Computed values

r2SCAN meta-GGA gives CaHgBr2 [R-3m] (on the lattice of CaHgI2) a mean clamped-ion dielectric constant of 2.794, a directionally averaged long-wavelength refractive index of 1.672 and a Δn (ne − no) of -0.083.
PET-OMAD-S+D3(BJ) (machine-learned potential) predicts that ordered K0.5Rb0.5NaS [P4mm, no. 99] has a Hill-averaged shear modulus GH of 14.78 GPa, an E_VRH of 37.75 GPa, an elastic stiffness coefficient c11 of 50.95 GPa, an elastic stiffness coefficient c12 of 9.93 GPa, an elastic stiffness coefficient c13 of 21.99 GPa and an elastic stiffness coefficient c33 of 44.63 GPa.
AM05 gives Ag3AsSe4 [P-43m, no. 215] a V/N of 26.4 Å^3/atom.
r2SCAN meta-GGA gives GaBiS4 [Cmmm, no. 65] a lowest Γ-point phonon frequency excluding acoustic modes (imaginary reported as negative) of -91.06 cm^-1.
MS2 predicts that MgSnSbBi [R3m, no. 160] (remark: doubtful: it includes the strain energy of another functional's geometry) has an E_f of 0.04 eV atom⁻¹.
HSE12s gives GaSb3As4 [P-3m1, no. 164] a density of states within about 0.2 eV of the Fermi energy of 0.326 states/eV per atom.
MACE-MPA-0 (machine-learned potential) gives PrYO2 [R-3m, no. 166] an E_f of -2.90 eV atom⁻¹.
DFT-LDA gives CaZn2Cu4 [I4/mmm, no. 139] an E_f of -0.14 eV atom⁻¹.
DFT (PBEsol) gives Zn2SnSiAs4 [I-42m] a V/N of 23.0 Å^3/atom.
DFT (PBEsol) predicts that ZnAlAsS [R3m, no. 160] (+3% (10-10) biaxial strain) (remark: doubtful) has a static εr of 11.3.
HSE06 hybrid DFT gives LaInC [P4/nmm, no. 129] (same cell size and shape as LaInO) (remark: doubtful) a density of states within about 0.2 eV of the Fermi energy of 0.716 states/eV per atom.
SCAN+rVV10 predicts that In5AlAs2Sb4 [P3m1] (-1% biaxial strain in the (0001) plane) has a V/N of 30.9 Å^3/atom.
PBEsol+D3 predicts that Ga3Al2Bi3Sb2 [C2, no. 5] (remark: doubtful: it includes the strain energy of another functional's geometry) has an E_f of 0.00 eV atom⁻¹.
revTPSS gives ordered ZnS0.25Se0.25Te0.5 [P3m1, no. 156] (remark: doubtful: it includes the strain energy of another functional's geometry) an E_f of -0.47 eV atom⁻¹.
DFT (PBEsol) gives Cs2TeO4 [I4/mmm, no. 139] an electron band mass of 0.72 m0.
HSE06+D3 gives PS [C2/c] (at 4 GPa) a V/N of 19.5 Å^3/atom. Experiment gives PS (C2/c) at ambient pressure a volume of 23.57 Å³/atom (diffraction).
DFT (PBEsol) predicts that K2CdSiTe4 [I-42m, no. 121] (shear strain of +1.2% between the [110] and [001] directions) has an E_strain of 0.114 meV atom⁻¹ and a shear stress of 0.096 GPa.
SevenNet-l3i5 (machine-learned potential) predicts that BaZn2MgSi2O8 [P-3, no. 147] has a bulk modulus K of 110 GPa.
PET-MAD-S 1.6+D3(BJ) (machine-learned potential) predicts that C2HgN2S2 [P2_1/c, no. 14] has an E_f of 0.21 eV atom⁻¹. Experiment gives C2HgN2S2 (thiocyanate, C2/m) a formation enthalpy of 48 kcal/mol (single crystal).
r2SCAN meta-GGA gives Zr4TiZn [P4/mmm, no. 123] a V/N of 20.7 Å^3/atom.
r2SCAN meta-GGA predicts that Sr2NiAl [R3m, no. 160] has a D_calc of 3.326 g/cm³, a mean nearest-neighbour distance of 2.862 Å, an a-axis length of 4.233 Å, a lattice constant c of 25.18 Å and an average of the 3 shortest interatomic distances from the Ni site of 2.444 Å.
r2SCAN meta-GGA predicts that RbBaP [P63/mmc] has a directional harmonic mean hole mass ⟨1/mh*⟩⁻¹ of 0.273 m0.
rev-vdW-DF2 predicts that TaAu [P4/nmm, no. 129] has a lowest Γ-point phonon frequency excluding acoustic modes (imaginary reported as negative) of 51.35 cm^-1.
r2SCAN+SOC predicts that YCu2Al3 [P6/mmm] (+4.5% shear strain between [0001] and [11-20]) has a density of states within about 0.2 eV of the Fermi energy of 0.240 states/eV per atom, an E_strain of 9.031 meV atom⁻¹ and a shear stress of 3.899 GPa.
r2SCAN+SOC gives ordered Hg0.2Zn0.8Se0.8Te0.2 [Imm2, no. 44] an electron band mass of 0.09 m0.
HSE06 hybrid DFT gives Mo3Ag [P2/m, no. 10] a bulk modulus K of 196 GPa.
PBEsol+DMFT predicts that Pd6CuAg2Zn3 [P-1, no. 2] has a largest persistent d-electron local moment in the paramagnet of 0.014 μ_B, a largest instantaneous d-shell magnetic moment of 0.564 μ_B and an effective mass enhancement of 1.017.
DFT (PBEsol) predicts that Li2SrCaSb2 [P-3m1] (remark: without LO-TO splitting) has a highest phonon wavenumber at q = 0 (without LO–TO splitting) of 385 cm^-1.
DFT-LDA predicts that ZrCuIn [P63/mmc] has a density of states within about 0.2 eV of the Fermi energy of 0.301 states/eV per atom.
r2SCAN+D4 predicts that CdS [P42/mnm] (remark: without LO-TO splitting) has a highest phonon wavenumber at q = 0 (without LO–TO splitting) of 318 cm^-1. Measurements on CdS (F-43m) find a highest zone-centre phonon of 246 cm⁻¹ (film, 4.1 nm, 100 K, in situ resonant Raman).
GFN1-xTB (tight binding) gives Ge5Si3 [R3m] a lowest Γ-point phonon frequency excluding acoustic modes (imaginary reported as negative) of 48.58 cm^-1.
HSE06+D3(BJ) predicts that Pt4Te3SSe4 [Cm] has an E_f of -0.46 eV atom⁻¹.